DFT results

[GAM] MgHgS2 in I-42d: calculated E_gap = 1.52 eV
[HSE] Ca4ZnAg in I422: calculated E_gap = 0.00 eV
[HSEsol] C54 TiSi2 in Fddd, +1.2% uniaxial strain along [100]: calculated E_gap = 0.00 eV; vs expt.: unstrained TiSi2 (Fddd): band gap = 0 eV (a metal, no gap)
[BEEF-vdW] V5Ni in P2/m, +1.5% biaxial strain in the (001) plane: calculated E_gap = 0.00 eV
[HSE] ScIn3Bi2O4 in Amm2: calculated E_gap = 0.00 eV
[HSE] KSePTe in Cc: calculated E_gap = 1.83 eV
[PBE0-1/3] AsPO2F6 in P-1, at 4 GPa: calculated E_gap = 9.08 eV
[GGA-PBEsol] Mo2Ru3Ni in P3m1, +0.75% shear strain between [11-20] and [1-100]: calculated E_gap = 0.00 eV
[HSE] Lu6As2PSb3 in C2/m, on the lattice of La6As2PSb3: calculated E_gap = 0.00 eV
[vdW-DF-cx] In2Al3N5 in R3m: calculated E_gap = 0.95 eV
[LAK] InGaPSb in P3m1, -2% biaxial strain in the (0001) plane: calculated E_gap = 0.00 eV
[HSE] Ga3AlAs4 in R3m, on the lattice of Ga3AlP4: calculated E_gap = 1.84 eV; vs expt.: Ga0.75Al0.25As (alloy, F-43m): band gap = 1.81 eV (film, 300 K, direct, reflectivity)
[DD-RSH-CAM] Zn3AsCl2I in Pm: calculated E_gap = 3.02 eV
[GGA-PBEsol] Y2ZrCu3 in P-3m1: calculated E_gap = 0.00 eV
[HSE03] LaMn2Ge2N in Cmmm, -2% biaxial strain in the (001) plane: calculated E_gap = 0.00 eV
[HSEsol] wolframite-type NiMoO4, +2.4% uniaxial strain along [100] (remark: not the ground state): calculated E_gap = 2.91 eV; vs expt.: unstrained NiMoO4 (P2/c): band gap = 1.7 eV (polycrystal, 295 K, optical reflectance edge)
[HSE] Ba4Li3AgP4 in Imm2: calculated E_gap = 1.42 eV
[GGA-PBEsol] LiLaS2 in R3m: calculated E_gap = 2.07 eV
[GGA-PBEsol] K2CaCdSb2 in P-4m2: calculated E_gap = 0.76 eV
[GGA-PBEsol] Th2NAsO in P3m1, +1% biaxial strain in the (0001) plane: calculated E_gap = 0.87 eV
[MS-B86bl] anti-CdI2-type Ti2O in P-3m1: calculated E_gap = 0.00 eV
[HSE] Hf2V3Pt in R-3m: calculated E_gap = 0.00 eV
[PBEsol+SOC] A15 Fe, +1.2% biaxial strain in the (001) plane: calculated E_gap = 0.00 eV; vs expt.: unstrained Fe (Im-3m): band gap = 0 eV (a metal, no gap)
[DD-RSH-CAM] GaGeO3 in P-31m, on the lattice of GaSiO3: calculated E_gap = 6.75 eV